{"formula": "HfO2", "sg": "P42/nmc", "expt.": "HfO2 (monoclinic, P21/c): smallest direct gap 5.61 eV (powder, 300 K, diffuse reflectance)", "xc": "PBE0@PBE", "calculated smallest direct gap [eV]": 7.227}
{"formula": "O4SnTi", "sg": "Cmmm", "case": "(010) surface, thickness t = 10.1 Å", "xc": "DFT (LDA)", "calculated smallest direct gap [eV]": 1.556}
{"formula": "CdSe", "case": "thin film exposing the (10-10) face, approx. thickness 15 Å, S instead of the outermost Se", "xc": "DFT-PBE", "calculated smallest direct gap [eV]": 1.135}
{"formula": "Cd2PI", "sg": "P3m1", "case": "(11-20) surface, 8.7 Å film", "xc": "PBEsol+D3", "calculated smallest direct gap [eV]": 1.337}
{"formula": "Nb2O5", "sg": "Pmmn", "case": "(010) surface, thickness t = 6.4 Å", "expt.": "bulk Nb2O5 (orthorhombic, Pbam): band gap 3.5 eV", "xc": "DFT-PBE", "calculated smallest direct gap [eV]": 2.805}
{"formula": "AsNa3S4", "sg": "P-421c", "case": "(001) surface, thickness t = 10.8 Å", "xc": "HSE06@PBE", "calculated smallest direct gap [eV]": 2.918}
{"formula": "Ga2TeSe", "sg": "P-3m1", "case": "sheet, 2 layers", "expt.": "GaTe0.5Se0.5 (alloy, monoclinic, C2/m): band gap 1.8 eV (nanostructure, photoluminescence)", "xc": "hybrid DFT (HSE06)", "calculated smallest direct gap [eV]": 1.884}
{"formula": "wurtzite AlN", "sg": "P63mc", "expt.": "band gap 6.2 eV (2H, 300 K)", "xc": "revTPSS", "calculated smallest direct gap [eV]": 4.138}
{"formula": "AsIn5P4", "sg": "Imm2", "xc": "PBE0@PBE", "calculated smallest direct gap [eV]": 1.444}
{"formula": "O2Si", "sg": "P21", "case": "(100) surface, thickness t = 8.7 Å", "expt.": "bulk O2Si (P42/mnm): optical gap 8.75 eV (single crystal, 290 K, optical absorption threshold)", "xc": "revTPSS", "calculated smallest direct gap [eV]": 5.607}
{"formula": "O2Ti", "sg": "Pnma", "expt.": "O2Ti (anatase, I41/amd): smallest direct gap 3.5 eV", "xc": "DFT-PBE", "calculated smallest direct gap [eV]": 3.190}
{"formula": "A-type O3Y2", "expt.": "O3Y2 (Ia-3): band gap 5.5 eV", "xc": "revTPSS", "calculated smallest direct gap [eV]": 4.637}
{"formula": "4H-S2Sn", "case": "2D sheet, layer count 3", "expt.": "bulk S2Sn (P-3m1): smallest direct gap 2.88 eV (optical measurement)", "xc": "PBE+D3(BJ)", "calculated smallest direct gap [eV]": 1.600}
{"formula": "zinc blende CdS", "sg": "F-43m", "expt.": "band gap 2.5 eV (cubic, direct)", "xc": "DFT-PBEsol", "calculated smallest direct gap [eV]": 1.002}
{"formula": "Ge2SSe", "sg": "Pmc21", "expt.": "Ge2SSe (alloy, Pnma): smallest direct gap 1.38 eV (polarised absorption and photoreflectance)", "xc": "r2SCAN+rVV10", "calculated smallest direct gap [eV]": 1.278}
{"formula": "BiFS2Sr", "sg": "P4/nmm", "case": "2D sheet, layer count 2", "expt.": "BiFS2Sr (P4/nmm): optical gap 1.07 eV (at an unstated temperature, by optical absorption, on a powder)", "xc": "HSE06@PBE", "calculated smallest direct gap [eV]": 1.061}
{"formula": "cinnabar HgTe", "sg": "P3121", "case": "(10-10) surface, 6.5 Å film", "expt.": "bulk HgTe (zincblende, F-43m): band gap 0.0 eV (298 K, zero-gap, direct)", "xc": "DFT-PBEsol", "calculated smallest direct gap [eV]": 0.623}
{"formula": "O4TiZr", "sg": "Pmma", "expt.": "O4TiZr (alloy, Pbcn): band gap 3.65 eV (diffuse reflectance at room temperature)", "xc": "r2SCAN0", "calculated smallest direct gap [eV]": 4.788}
{"formula": "MoSTe", "sg": "R3m", "case": "2D sheet, layer count 2", "xc": "PBE+D3(BJ)", "remark": "doubtful: the gap is so narrow that the bands may be crossed or inverted", "calculated smallest direct gap [eV]": 0.396}
{"formula": "Al2NP", "sg": "P3m1", "xc": "hybrid DFT (HSE06)", "calculated smallest direct gap [eV]": 0.262}
{"formula": "Cd2Sb2Sr", "case": "thin film exposing the (11-20) face, approx. thickness 9 Å, As instead of the outermost Sb", "xc": "DFT-PBEsol", "calculated smallest direct gap [eV]": 0.451}
{"formula": "CsGaS2-mC16", "sg": "C2/c", "case": "(001) surface, thickness t = 5.5 Å", "xc": "HSE06@PBE", "calculated smallest direct gap [eV]": 3.914}
{"formula": "GeMgO4Sn2", "sg": "Pm", "case": "2D sheet, 1-layer-thick film", "xc": "PBEsol0", "calculated smallest direct gap [eV]": 4.155}
{"formula": "WSSe", "sg": "R3m", "expt.": "WSSe (alloy, P63/mmc): optical gap 1.77 eV (1 layer, micro-photoluminescence peak)", "xc": "DFT-PBE", "calculated smallest direct gap [eV]": 1.795}